DFT results

crystal & symmetry & system & functional & remark & volume [Å³ per atom] & observed \\
\hline
FeRuGa & P1 & - & MACE-MPA-0 (machine-learned potential) & - & 13.4 & - \\
Sr2CaPBi & P4/mmm & - & r2SCAN meta-GGA & - & 36.0 & - \\
Mn2Co5Si & Pbam & - & DFT (PBEsol) & doubtful: it relaxed to a cell whose proportions differ from the given one's by over 8% & 10.4 & - \\
Pb6Cd4Se4TeS5 & Pm & -4.5% uniaxial strain along [100] & r2SCAN meta-GGA & - & 25.5 & - \\
SrNiF4 & Cmcm & - & DFT (PBEsol) & - & 13.5 & - \\
Si4H11NO2Te & Pmn2_1 & - & r2SCAN+D3(BJ) & - & 13.8 & - \\
rock-salt hafnium nitride & Fm-3m & +2.4% axial strain in the [111] direction & r2SCAN meta-GGA & - & 11.7 & unstrained HfN (Fm-3m): volume = 11.53 Å³/atom (diffraction) \\
Y2Al3Si2 & C2/m & - & r2SCAN+rVV10 & - & 18.9 & volume = 19.11 Å³/atom (293 K, diffraction) \\